Calculated properties

At the PW91 level, Pb$_{2}$SSe (P3m1, #156) shows a calculated E$_{g}$^dir of 1.161 eV. In experiments on PbS0.5Se0.5 (alloy, Fm-3m), the band gap is 0.33 eV (300 K). At the HSE06@PBE level, antiperovskite Sr3NSb (Pm-3m) shows a calculated E$_{g}$^dir of 1.153 eV. Measurements on Sr3NSb (Pm-3m) find a band gap of 1.15 eV (powder, diffuse reflectance). According to HSE06@PBE, NaCl-type rubidium hydride has a calculated E$_{g}$^dir of 3.823 eV. When it is measured, the band gap is 4.91 eV (powder, optical transmission). At the r2SCAN level, ScInAl$_{2}$N$_{4}$ (R3m, #160) shows a calculated E$_{g}$^dir of 2.928 eV.